DFT results

1. InBP2 (space group P-4m2): DFT (PBE) theoretical band gap 0.18 eV
2. trigonal Zn₄S₃O (space group P3m1), -2% (0001) biaxial strain: MACE-MPA-0 (machine-learned potential) energy relative to the unstrained cell 6.872 meV/atom, mean in-plane stress, positive in tension -3.125 GPa
3. SnBi (space group I-4m2), +3.6% biaxial strain in the (100) plane: DFT (PBEsol) density of states within about 0.2 eV of the Fermi level 0.520 states/eV per atom, mean Fermi velocity 12.02 10⁵ m/s, mean in-plane stress, positive in tension 0.417 GPa
4. orthorhombic CuBiSCl₂ (space group Cmcm), +1% [100] uniaxial strain: PBE+D3(BJ) (remark: doubtful) hole mass (harmonic mean over directions) 1.145 m_e
5. trigonal Te (space group P3121): DFT (PBE) elastic constant C33 65.01 GPa, elastic constant C44 30.16 GPa, Poisson's ratio (Hill average) 0.213, longitudinal speed of sound in a polycrystal 2.615 km/s, transverse speed of sound in a polycrystal 1.580 km/s, elastic Debye temperature 159.5 K [experiment: C33 70.8 GPa (single crystal), C44 31 GPa, Poisson's ratio 0.33 (hexagonal), longitudinal speed of sound 2610 m/s, transverse speed of sound 1.41 km/s (polycrystal, 98% dense, ultrasonic pulse-echo), Debye temperature 153 K (low-temperature value)]
6. monoclinic Ga₇P₄As₂Sb (space group Cm): PBE+D3(BJ) mean electron mass 0.07 electron masses
7. RbScHf2O6 (space group Amm2): DFT (PBE) (remark: doubtful) mean electron mass 1.91 electron masses
8. monoclinic Sn₂CGe (space group Cm): RPBE+SOC (remark: doubtful: it includes the strain energy of another functional's geometry) energy of formation 0.56 eV per atom
9. rhombohedral AuSbTe₂ (space group R3m): r2SCAN meta-GGA theoretical band gap 0.00 eV
10. orthorhombic MnS₂ (space group Pnnm), -0.75% [100] uniaxial strain: AM05 density of states within about 0.2 eV of the Fermi level 0.288 states/eV per atom, largest spin moment on one atom 1.089 μB, energy relative to the unstrained cell 0.669 meV/atom, uniaxial stress, positive in tension -1.939 GPa [experiment: unstrained MnS2 (pyrite, Pa-3): ordered moment 5 μB (for Mn)]
11. cubic Cu₂NiAg (space group F4̄3m): WC energy of formation 0.16 eV per atom
12. rhombohedral GaAl₆N₇ (space group R3m): DFT (PBEsol) mean electron mass 0.38 electron masses